Calculated properties

| compound | symmetry | system | functional | remark | result | lab value |
|---|---|---|---|---|---|---|
| MgZnO2 | R3m | - | HSE06@PBE | - | calculated Eg 3.47 eV | MgZnO2 (alloy, P63mc): band gap = 4.5 eV (film) |
| Pt2Pd2GeSi | Cm, no. 8 | - | PBE | doubtful: it includes the strain energy of another functional's geometry | enthalpy of formation -0.49 eV/atom | - |
| orthorhombic NiGe | Pnma, no. 62 | - | PBEsol | - | a-axis lattice constant 5.327 angstrom; cell parameter along the b axis 3.428 angstrom; lattice constant c 5.747 angstrom; ρ_calc 8.312 g/cm³; ⟨dNN⟩ 2.324 angstrom; minimum pair distance r_min around Ni sites 2.324 angstrom | a = 5.381, b = 3.428, c = 5.811 Å (diffraction, on the paper's own axes) |
| Na9Sn4 | Cmcm, no. 63 | - | PBEsol | - | cell volume per atom 27.8 Å3/atom | volume = 28.99 Å³/atom (diffraction) |
| SnSiO4 | Cmmm, no. 65 | under biaxial strain of +2% in the (010) plane | MACE-MPA-0 (machine-learned potential) | - | strain energy per atom 16.55 meV atom⁻¹; mean in-plane normal stress in the tension-positive convention 12.36 GPa | - |
| Se | C2/m, no. 12 | - | r²SCAN | doubtful: the k-mesh, or the interpolation on it, may be too coarse | near-Fermi-level density of states (DOS, window half-width ≈ 0.2 eV) 0.147 states/eV per atom | - |
| NiSnCl6 | R3, no. 146 | - | rev-vdW-DF2 | - | cell volume per atom 23.7 Å3/atom | - |
| VZrSe4 | - | nanosheet, isotropic in-plane strain of +2.4% | LDA | - | calculated Eg 0.00 eV | - |
| LuYAl2O6 | P4/mmm, no. 123 | - | LAK | - | mh* (harmonic average over directions) 0.771 mₑ | - |
| CaNi2As2 | I4/mmm, no. 139 | - | RPBE | - | near-Fermi-level density of states (DOS, window half-width ≈ 0.2 eV) 0.487 states/eV per atom | - |
| In2O | Pn-3m | - | PBE | - | ρ_calc 6.079 g/cm³; ⟨dNN⟩ 2.217 angstrom; a-axis lattice constant 5.120 angstrom; mean distance d_avg of the 2 nearest atoms from the In site 2.217 angstrom | In2O (phase not stated): density = 6.99 g/cm³ |
| α-V2O5 | Pmmn, no. 59 | under an applied pressure of 2 GPa | r2SCAN+D3(BJ)-ATM | - | low-frequency dielectric constant 18.7 | V2O5 (Pmmn) at ambient pressure: static permittivity = 13.84 |
| Cu5S4Se | R3m | - | PBEsol | - | enthalpy of formation -0.19 eV/atom | - |
| rutile GeO2 | P42/mnm | +1.6% uniaxial strain along [100], other dimensions held | WC | - | electron effective mass m* 0.18 mₑ | - |
| ScCu2InO4 | C2/m, no. 12 | under biaxial strain of +2% in the (010) plane | rSCAN | - | calculated minimum direct energy gap 1.451 eV | - |
| TaVO5 | P2_1/m, no. 11 | under biaxial strain of -2% in the (100) plane | PW91 | - | calculated Eg 1.68 eV | - |
| K2S2O4ClF | Pm, no. 6 | -3% strain along the [100] axis, no transverse cell relaxation | PBEsol | doubtful | mh* (harmonic average over directions) 0.535 mₑ | - |
| tetragonal BaTiO3 | - | under biaxial strain of -0.75% in the (001) plane | PET-OMAD-S (machine-learned potential) | without LO-TO splitting | highest optical phonon frequency at Γ 535 1/cm | unstrained BaTiO3 (P4mm): highest zone-centre phonon = 515 cm⁻¹ (single crystal, Raman) |
| Pt2Cu | I4/mcm, no. 140 | - | LDA (VWN) | - | near-Fermi-level density of states (DOS, window half-width ≈ 0.2 eV) 1.071 states/eV per atom | - |
| Ga4PN3 | P-43m | - | PBE | - | enthalpy of formation -0.25 eV/atom | - |
| In2PAs | I-42d, no. 122 | - | PBE | doubtful | C44 34.32 GPa; polycrystalline Poisson's ratio ν (Hill average) 0.289; estimated Vickers hardness (empirical correlation) 3.971 GPa; longitudinal wave speed cL in a polycrystal 4.220 km/s; transverse acoustic velocity vT in polycrystalline form 2.298 km/s; Debye temperature ΘD from the average sound velocity 251.4 K | - |
| HfSiC2 | R3m, no. 160 | - | rev-vdW-DF2 | - | cell volume per atom 13.2 Å3/atom | - |
| YSc2In2N5 | Immm, no. 71 | (001) biaxial strain, ε∥ = +1.6%, ε⊥ = 0 | PBE | without LO-TO splitting | highest optical phonon frequency at Γ 553 1/cm | - |
| SnSi5C6 | P3m1, no. 156 | - | PW91 | - | electron effective mass m* 0.42 mₑ | - |